Simulation summary

AgIn3 [No. 194], cobalt dopant on a silver site (Co_Ag), 1 in 6; PW91 (remark: doubtful: it includes the strain energy of another functional's geometry); substitution energy 1.14 eV
W2SSe3 [P2/m]; PBE+D3(BJ); volume 19.3 Å³ per atom
Ca2NBr (calcium nitride bromide) [No. 166], neutral calcium vacancy (V_Ca), under +2.25% of biaxial strain in the (0001) plane (on the ordered crystal's own axes), 28-atom cell; DFT (PBEsol); computed widest gap near the Fermi level 2.292 eV; computed gap between filled and empty levels 0.268 eV
Na5InS4 [P21/m]; MACE-MPA-0 (machine-learned potential); volume 24.2 Å³ per atom
ordered In0.75Al0.125Ga0.125N [No. 8]; GFN1-xTB (tight binding); highest zone-centre vibration of the computed cell 387.2 cm⁻¹
HSnPO3 [No. 9], atomically thin sheet, 1 layer; HSE06@PBE; electron affinity 1.73 eV
Al3As2Sb [No. 44], (100) surface, 4.1 Å film; MACE-MPA-0 (machine-learned potential); surface energy 0.53 J/m²
WMoSeTe3 [P3m1], neutral O interstitial, 24-atom cell, from the pure elements; r2SCAN+rVV10 (remark: doubtful: it includes the strain energy of another functional's geometry); defect formation energy 0.85 eV
Mo4SSe3Te4 [P3m1], neutral Mo-on-Se antisite (site 3 of 3), 48-atom cell, from the pure elements; r2SCAN meta-GGA (remark: doubtful: it includes the strain energy of another functional's geometry); defect formation energy 4.98 eV
Si2N2O (disilicon dinitride oxide) [No. 36]; MACE-MPA-0+D3(BJ) (machine-learned potential); bulk modulus 100 GPa
LiAlSi [No. 129], neutral silicon antisite on the aluminum site (Si_Al), 24-atom cell; r2SCAN+D4; density of states within about 0.4 eV of the Fermi level 0.136 states/eV per atom
HfAl4NbC6 [No. 12]; MACE-MPA-0 (machine-learned potential); transverse speed of sound in a polycrystal 3.555 km/s; elastic Debye temperature 535.0 K
In2Ga3AlSb6 [No. 1], selenium dopant on an antimony site (Se_Sb) (site 5 of 6), 1 in 12; r2SCAN meta-GGA; lattice constant a 4.451 Å; lattice constant b 7.698 Å; lattice constant c 11.74 Å; mean distance from the doped site to its 4 nearest neighbours 2.696 Å; change in volume per atom -0.061 %
Sb4Ga2Se6Te3 [No. 8]; PBE+D3(BJ); energy of formation -0.26 eV per atom
Al3PAs2 [I-4m2], neutral Al vacancy (next to 4 As), 30-atom cell; DFT-LDA; net spin moment of the cell 1.074 μB; largest spin moment on one atom 0.087 μB
TaRu [R-3m], (11-20) surface, 8.7 Å film; DFT (PBE); density of states within about 0.2 eV of the Fermi level 1.074 states/eV per atom
GeSi2O6 [C2], N substituting for O (site 3 of 3), 4.17% N; AM05; net spin moment of the cell 1 μB; largest spin moment on one atom 0.745 μB
Hf3S4Se2 [No. 12]; optB88-vdW; volume 23.4 Å³ per atom
ordered In0.25Al0.75As0.25Sb0.75 [No. 160]; DFT-LDA; shear modulus (Hill average) 29.75 GPa; Young's modulus (Hill average) 75.86 GPa; elastic constant C11 99.07 GPa; elastic constant C12 37.06 GPa; elastic constant C13 30.47 GPa
ordered Hg0.4Zn0.6S0.8Se0.2 [No. 160]; DFT (PBEsol); hole mass (harmonic mean over directions) 0.180 m_e
stannite-type copper manganese tin sulfide; DFT (PBEsol); density of states within about 0.4 eV of the Fermi level 0.199 states/eV per atom; spin polarisation near the Fermi level 26.94 %; largest spin moment on one atom 3.764 μB [expt.: ordered moment = 4.28 μB (single crystal, for Mn, 2 K, single-crystal neutron diffraction)]
CdHgZnS3 [No. 156]; PET-MAD-S 1.6 (machine-learned potential); elastic constant C44 16.01 GPa
In2TeS, sheet; DFT (PBEsol); mean distance to the nearest neighbour 2.607 Å; height between the outermost atoms 3.916 Å; lattice constant a 5.890 Å; lattice constant b 8.122 Å; mean distance from S to its 3 nearest neighbours 2.545 Å; mean distance from Te to its 3 nearest neighbours 2.855 Å
ordered Sn0.25Si0.75 [No. 160], (11-20) surface, 6.1 Å film, hydrogen-capped; DFT (PBEsol); electron affinity 3.29 eV
ordered SnSi1.5Ge1.5C [No. 160]; DFT (PBEsol); lowest optical phonon at the zone centre (negative if imaginary) 33.62 cm⁻¹
ScNbSi2 [No. 26], neutral silicon self-interstitial (Si_i), 32-atom cell; r2SCAN meta-GGA; density of states within about 0.4 eV of the Fermi level 0.352 states/eV per atom
Sn2GeSi3C6 [No. 189]; HSE06 hybrid DFT; computed band gap 1.56 eV
B19 Mg0.5Cd0.5, (110) surface, 5.5 Å film; DFT (PBE); work function 4.05 eV
HfTiO4 [C2/m], (100) surface, 5.0 Å film; DFT (PBE); ionization potential 5.93 eV
Ga2BAsSb2 [Imm2], (100) surface, 7.9 Å film; PBE+D3(BJ) (remark: doubtful: it includes the strain energy of another functional's geometry); surface energy 0.61 J/m²
FePd [P63/mmc], (10-10) surface, 9.2 Å film; DFT (PBEsol); computed band gap 0.00 eV
AuCu2Sn [Ama2], (100) surface, 6.5 Å film; DFT (PBEsol); surface energy 1.03 J/m²